First-principles data

According to PET-OMat-S (machine-learned potential), In2PSb (P-4m2) has an average volume per atom of 31.3 A^3/atom.

According to rigid-ion Morse (force field), SnTiSr2O6 (I4/m) (under biaxial strain of +2.4% in the (001) plane) (remark: doubtful) has an average volume per atom of 13.1 A^3/atom.

At the rev-vdW-DF2 level, Mo3TiSe3Te5 (P3m1) (under biaxial strain of -1.5% in the (0001) plane) shows an average volume per atom of 23.3 A^3/atom.

At the DFT (PBE) level, MnCrTe2 (P4/mmm) shows an average volume per atom of 23.8 A^3/atom.

At the rev-vdW-DF2 level, Al3B3N5Sb (P3m1) (remark: doubtful: the cells may differ in a second way, such as a distortion that only some of them made, so their differences needn't come from the stated change) shows an average volume per atom of 10.6 A^3/atom.

According to rev-vdW-DF2, TaWSe2Te2 (P-6m2) (-3% uniaxial strain along [1-100]) has an average volume per atom of 23.2 A^3/atom.

At the DFT (PBE) level, PbSiGe2 (P3m1) (+1.6% biaxial strain in the (0001) plane) shows an average volume per atom of 27.9 A^3/atom.

As measured, unstrained C (Fd-3m) has a volume of 5.67 Å³/atom (293 K, diffraction). At the CHGNet 0.3.0 (machine-learned potential) level, cubic diamond (C) (under biaxial strain of +1% in the (001) plane) shows an average volume per atom of 5.8 A^3/atom.